DFT results

According to MACE-MPA-0 (machine-learned potential), NbMoAl₆ (P6̄m2, hexagonal) has a mean atomic volume of 15 Å3/atom.
At the LDA level, ordered Al₁.₇₅In₀.₂₅NP (Cm, monoclinic) shows a mean atomic volume of 15 Å3/atom.
According to LDA, CrTiCN (P4/mmm, tetragonal) (uniaxial [100] strain of -3%) (remark: not the ground state) has a mean atomic volume of 9 Å3/atom.
According to r2SCAN, greenockite (CdS) has a mean atomic volume of 25 Å3/atom. When it is measured, the volume is 25.12 Å³/atom (diffraction).
At the EAM (force field) level, Fe₄Co₅Pt (Cmmm, orthorhombic) (uniaxial [001] strain of -0.5%) shows a mean atomic volume of 12 Å3/atom.
At the PET-OMat-S (machine-learned potential) level, HfSi₅C₅Sn (P3m1, trigonal) shows a mean atomic volume of 13 Å3/atom.
According to MACE-MPA-0 (machine-learned potential), ordered Ta₁.₅Nb₀.₅TiC₃ (C2, monoclinic) (P = 10 GPa) has a mean atomic volume of 11 Å3/atom.
At the MACE-MPA-0 (machine-learned potential) level, ordered Cd₀.₅Zn₀.₅Te (P3m1, trigonal) shows a mean atomic volume of 33 Å3/atom.
At the optB88-vdW level, AlAg (Pm3̄m, cubic) shows a mean atomic volume of 17 Å3/atom. Experimentally, AlAg (R-3m) has a volume of 17.18 Å³/atom (diffraction).
According to LDA, ordered In₀.₄Al₀.₆As (R3m, rhombohedral) (+2% equibiaxial strain in (0001)) has a mean atomic volume of 25 Å3/atom.
According to MACE-MPA-0 (machine-learned potential), ordered CdSe₀.₅Te₀.₅ (R3̄m, rhombohedral) has a mean atomic volume of 26 Å3/atom.
At the rev-vdW-DF2 level, GeBi₃SbTe₇ (P3m1, trigonal) shows a mean atomic volume of 33 Å3/atom.
At the PBE+D4 level, rock salt NaF (Fm3̄m, cubic) shows a mean atomic volume of 13 Å3/atom. Experimentally, it has a volume of 12.44 Å³/atom (303 K, diffraction).
According to PBEsol, GaAlNP (Pmm2, orthorhombic) (uniaxial [100] strain of +1.5%) has a mean atomic volume of 15 Å3/atom.
According to LDA, Na₂CO₃ (C2/m, monoclinic) (-2.4% equibiaxial strain in (001)) has a mean atomic volume of 10 Å3/atom. When unstrained Na2CO3 (C2/m) is measured, the volume is 11.56 Å³/atom (295 K, diffraction).
At the PBE level, Rb₂PdC₂ (P3̄m1, trigonal) (-0.75% equibiaxial strain in (0001)) shows a mean atomic volume of 27 Å3/atom. When unstrained Rb2PdC2 (P-3m1) is measured, the volume is 26.30 Å³/atom (diffraction).